Relaxed structures from a DFT study of InGaZnO4 (R3m) with Ti on 4% of the Zn sites (4.9×10²⁰ cm⁻³); crystal with Ga and Zn in separate layers, periodic array of neutral dopants, at the undoped r2SCAN lattice

They can include metastable forms, forms that only their symmetry keeps from distorting, and reference structures, such as a clean host or a free molecule. Many lattices were held, and may come from another functional.

A doped cell (25 Ga, 25 In, 100 O, 1 Ti and 24 Zn atoms), relaxed in r2SCAN on the undoped crystal's lattice:
175
Lattice="0 -9.557 -8.5883 8.2766 -4.7785 8.5883 -8.2766 -4.7785 8.5883" pbc="T T T"
Ga -1.643 -10.52 -6.059
Ga 1.643 -10.52 -6.059
Ga 0 -7.643 -6.071
O 0 -9.556 -6.048
O -1.627 -10.529 -4.073
O 1.627 -10.529 -4.073
O 0 -7.622 -4.117
In -1.69 -12.444 -3.065
In 1.69 -12.444 -3.065
In -3.317 -9.554 -3.051
In 3.317 -9.554 -3.051
In 0 -9.517 -3.065
In -4.98 -12.428 -3.048
In 4.98 -12.428 -3.048
In -1.659 -6.676 -3.048
In 1.659 -6.676 -3.048
In 0 -3.818 -3.046
O -3.31 -11.472 -1.986
O 3.31 -11.472 -1.986
O -1.652 -8.6 -1.986
O 1.652 -8.6 -1.986
O 0 -5.73 -1.989
O 0 -11.468 -1.828
Zn -3.374 -11.451 -0.03
Ti 0 -11.468 0.029
Zn 3.374 -11.451 -0.03
Zn -1.702 -8.555 -0.03
Zn 1.702 -8.555 -0.03
Zn 0 -5.708 -0.03
O -1.567 -12.373 0.443
O 1.567 -12.373 0.443
O 0 -9.659 0.443
O -3.301 -9.562 0.544
O 3.301 -9.562 0.544
O -4.964 -12.444 0.552
O 4.964 -12.444 0.552
O -1.638 -6.682 0.552
O 1.638 -6.682 0.552
O 0 -3.813 0.561
O 0 -11.468 2.343
O -1.662 -14.294 2.439
O 1.662 -14.294 2.439
O -3.278 -11.495 2.439
O 3.278 -11.495 2.439
O -1.616 -8.616 2.439
O 1.616 -8.616 2.439
Ga -3.323 -15.287 2.525
Ga 0 -15.276 2.521
Ga 3.323 -15.287 2.525
O -4.984 -14.346 2.54
O 4.984 -14.346 2.54
Ga -4.969 -12.437 2.525
Ga 4.969 -12.437 2.525
O -6.614 -11.475 2.503
O 6.614 -11.475 2.503
Ga -6.615 -9.561 2.522
Ga -3.297 -9.565 2.521
Ga 3.297 -9.565 2.521
Ga 6.615 -9.561 2.522
O -4.949 -8.611 2.499
O 4.949 -8.611 2.499
Ga -4.959 -6.694 2.522
Ga -1.646 -6.681 2.525
Ga 1.646 -6.681 2.525
Ga 4.959 -6.694 2.522
O -3.301 -5.737 2.503
O 0 -5.713 2.54
O 3.301 -5.737 2.503
Ga -3.313 -3.824 2.517
Ga 0 -3.808 2.529
Ga 3.313 -3.824 2.517
O -1.656 -2.868 2.54
O 1.656 -2.868 2.54
Ga -1.661 -12.427 2.62
Ga 1.661 -12.427 2.62
Ga 0 -9.551 2.62
O -3.289 -15.279 4.474
O 0 -15.262 4.464
O 3.289 -15.279 4.474
O -4.945 -12.412 4.474
O -1.619 -12.403 4.515
O 1.619 -12.403 4.515
O 4.945 -12.412 4.474
O -6.618 -9.552 4.469
O -3.285 -9.572 4.464
O 0 -9.599 4.515
O 3.285 -9.572 4.464
O 6.618 -9.552 4.469
O -4.969 -6.696 4.469
O -1.655 -6.715 4.474
O 1.655 -6.715 4.474
O 4.969 -6.696 4.469
O -3.331 -3.834 4.472
O 0 -3.791 4.515
O 3.331 -3.834 4.472
In 0 -17.203 5.54
In -4.967 -8.601 5.54
In 4.967 -8.601 5.54
In -6.626 -5.737 5.543
In -3.321 -5.745 5.54
In 0 -5.741 5.537
In 3.321 -5.745 5.54
In 6.626 -5.737 5.543
In -1.651 -14.34 5.587
In 1.651 -14.34 5.587
In -3.313 -11.462 5.587
In 3.313 -11.462 5.587
In -1.662 -8.603 5.587
In 1.662 -8.603 5.587
In 0 -11.468 5.679
O -1.651 -16.255 6.611
O 1.651 -16.255 6.611
O -3.314 -13.382 6.614
O 0 -13.399 6.647
O 3.314 -13.382 6.614
O -4.971 -10.505 6.611
O -1.672 -10.503 6.647
O 1.672 -10.503 6.647
O 4.971 -10.505 6.611
O -6.622 -7.645 6.602
O -3.32 -7.645 6.611
O 0 -7.641 6.614
O 3.32 -7.645 6.611
O 6.622 -7.645 6.602
O -4.97 -4.781 6.599
O -1.658 -4.776 6.602
O 1.658 -4.776 6.602
O 4.97 -4.781 6.599
Zn -1.649 -16.256 8.58
Zn 1.649 -16.256 8.58
Zn -3.305 -13.376 8.584
Zn 0 -13.392 8.619
Zn 3.305 -13.376 8.584
Zn -4.97 -10.502 8.58
Zn -1.666 -10.507 8.619
Zn 1.666 -10.507 8.619
Zn 4.97 -10.502 8.58
Zn 0 -7.652 8.584
Zn -6.627 -7.643 8.565
Zn -3.322 -7.647 8.58
Zn 3.322 -7.647 8.58
Zn 6.627 -7.643 8.565
Zn -4.989 -4.792 8.558
Zn -1.672 -4.842 8.558
Zn 1.672 -4.842 8.558
Zn 4.989 -4.792 8.558
O 0 -17.215 9.142
O -1.666 -14.348 9.14
O 1.666 -14.348 9.14
O -3.327 -11.472 9.14
O 0 -11.468 9.136
O 3.327 -11.472 9.14
O -4.976 -8.595 9.142
O -1.661 -8.585 9.14
O 1.661 -8.585 9.14
O 4.976 -8.595 9.142
O -6.63 -5.739 9.15
O -3.326 -5.723 9.14
O 0 -5.723 9.132
O 3.326 -5.723 9.14
O 6.63 -5.739 9.15
O 0 -13.386 11.077
Ga 0 -11.468 11.109
O -1.66 -10.51 11.077
O 1.66 -10.51 11.077
Ga -1.655 -8.594 11.11
Ga 1.655 -8.594 11.11
O -3.313 -7.636 11.092
O 0 -7.626 11.087
O 3.313 -7.636 11.092
O 0 -11.468 13.055
O -1.649 -8.601 13.057
O 1.649 -8.601 13.057
O 0 -9.557 15.19
Zn 0 -9.563 17.153
